monoclinic In2Tl3Cl2Br3 [Cm, no. 8], (001) plane strained biaxially by -2.4% by DFT-PBEsol -> calculated E_gap 1.14 eV
tetragonal BSi2P [I-42d, no. 122] by HSE12 -> calculated E_gap 1.17 eV
TiRu2Ge [P4/mmm] by DFT-HSE06 -> calculated E_gap 0.00 eV
CsInBr3 [Fm-3m] by WC -> calculated E_gap 0.40 eV
GeV3C3Sn [Amm2] by HISS -> calculated E_gap 0.00 eV
monoclinic CuMgNaSe2 [P2/c, no. 13] by DFT-HSE06 -> calculated E_gap 3.13 eV
orthorhombic ZnMgO2 [Pmmn, no. 59] by B1WC -> calculated E_gap 3.90 eV [expt.: ZnMgO2 (alloy, P63mc): band gap = 4.5 eV (film)]
cubic Ca4S3Se [Pm-3m, no. 221] by DFT-r2SCAN -> calculated E_gap 2.73 eV
hexagonal NaBrF2 [P63/mmc, no. 194], at 12 gigapascals by DFT-PBEsol -> calculated E_gap 0.64 eV
tetragonal ZrHfO4 [I-4m2, no. 119], at 2.5 gigapascals by DD-r2SCANH -> calculated E_gap 6.71 eV
triclinic GaAlIn2Te4 [P1, no. 1] by DFT (LDA) (remark: doubtful: the gap is so narrow that the bands may be crossed or inverted) -> calculated E_gap 0.14 eV
rhombohedral Ti2GeC [R3m, no. 160] by HSE12s -> calculated E_gap 0.00 eV [expt.: Ti2GeC (MAX phase): band gap = 0 eV (metallic, no gap)]
monoclinic LuYLi6As4 [C2/m, no. 12] by DD-RSH-CAM+SOC -> calculated E_gap 0.54 eV
tetragonal InCu3Ba [I4mm, no. 107] by DFT-HSE06 -> calculated E_gap 0.00 eV
tetragonal CuBS2 [I-42d, no. 122] by DFT-HSE06 -> calculated E_gap 2.76 eV [expt.: optical gap = 3.61 eV (at an unstated temperature, by diffuse reflectance, on a powder)]
orthorhombic Al4CdPdY2 [Amm2, no. 38] by PBEsol+DMFT -> calculated E_gap 0.00 eV